Calculated properties

cubic Cs2PtCl6 (Fm-3m, no. 225), uniaxial strain ε = -1.5% along [001] | GGA-PBE (remark: without LO-TO splitting) | ω_max(Γ) 317 1/cm [experiment: unstrained Cs2PtCl6 (Fm-3m): highest zone-centre phonon = 335 cm⁻¹ (powder, Raman)]
trigonal FeCo8Ni (P3m1, no. 156) | PET-OMat-S (machine-learned potential) (remark: without LO-TO splitting) | ω_max(Γ) 276 1/cm
rhombohedral AgCoO2 (R-3m, no. 166) | MACE-MPA-0+D3(BJ) (machine-learned potential) (remark: without LO-TO splitting) | ω_max(Γ) 490 1/cm
tetragonal Ca4BiAs (I4mm, no. 107) | r²SCAN (remark: without LO-TO splitting) | ω_max(Γ) 233 1/cm
orthorhombic W3SeO12 (Pmm2, no. 25) | PET-MAD-S 1.6 (machine-learned potential) (remark: without LO-TO splitting) | ω_max(Γ) 1038 1/cm
orthorhombic PdSeS (Pca2_1, no. 29), +1.5% isotropic strain within the (001) plane | rVV10 (remark: without LO-TO splitting) | ω_max(Γ) 340 1/cm
LiPTe2 (R3m) | PET-MAD-S 1.6 (machine-learned potential) (remark: without LO-TO splitting) | ω_max(Γ) 342 1/cm
InGaN2 (P3m1) | GGA-PBE (remark: without LO-TO splitting) | ω_max(Γ) 619 1/cm
hexagonal PtPdSi (P-62m, no. 189), -0.5% isotropic strain within the (0001) plane | SevenNet-l3i5 (machine-learned potential) (remark: without LO-TO splitting) | ω_max(Γ) 358 1/cm
C, atomically thin sheet, +2% in-plane uniaxial strain perpendicular to the shortest lattice vector | revPBE (remark: doubtful: the k-mesh, or the interpolation on it, may be too coarse; without LO-TO splitting) | ω_max(Γ) 1521 1/cm
B2 LiHg, uniaxial strain ε = -0.75% along [110] | PET-OMat-S (machine-learned potential) (remark: without LO-TO splitting) | ω_max(Γ) 251 1/cm
Sn2GeCdO4, atomically thin sheet | GGA-PBEsol (remark: without LO-TO splitting) | ω_max(Γ) 525 1/cm
tetragonal ScGaN2 (P4/mmm, no. 123), P = 6 GPa | SevenNet-0 (machine-learned potential) (remark: without LO-TO splitting) | ω_max(Γ) 620 1/cm
rhombohedral Pb2CuO2Br (R-3m, no. 166) | GGA-PBEsol (remark: without LO-TO splitting) | ω_max(Γ) 638 1/cm
monoclinic HfMoS4 (P2/m, no. 10) | PBE+D3(BJ) (remark: without LO-TO splitting) | ω_max(Γ) 361 1/cm
CuPt-ordered In2PAs | MACE-MPA-0 (machine-learned potential) (remark: without LO-TO splitting) | ω_max(Γ) 290 1/cm
cubic TiGe (Fm-3m, no. 225), using the ZrGe cell parameters | LDA (remark: without LO-TO splitting) | ω_max(Γ) 232 1/cm
tetragonal PtAu (P4/mmm, no. 123) | GGA-PBEsol (remark: without LO-TO splitting) | ω_max(Γ) 177 1/cm
NbTi3Si2Ge2 (Pmmm) | PET-OMat-S (machine-learned potential) (remark: without LO-TO splitting) | ω_max(Γ) 357 1/cm
trigonal Si6Ge5Sn (P3m1, no. 156) | PET-OMat-S (machine-learned potential) (remark: without LO-TO splitting) | ω_max(Γ) 460 1/cm
tetragonal HfZr3S8 (P-4m2, no. 115) | MACE-MPA-0 (machine-learned potential) (remark: without LO-TO splitting) | ω_max(Γ) 330 1/cm
3C-SiC, shear strain of +1.5% between the [001] and [110] directions | GGA-PBE (remark: without LO-TO splitting) | ω_max(Γ) 784 1/cm [experiment: unstrained SiC (3C (zinc blende), F-43m): highest zone-centre phonon = 797.5 cm⁻¹ (292 K, FTIR reflectance)]
rhombohedral La2NP (R-3m, no. 166) | PET-OMAD-S (machine-learned potential) (remark: without LO-TO splitting) | ω_max(Γ) 399 1/cm
NiAs-type NiS | GGA-PBEsol (remark: without LO-TO splitting) | ω_max(Γ) 290 1/cm [experiment: NiS (R3m): highest zone-centre phonon = 370 cm⁻¹ (Raman)]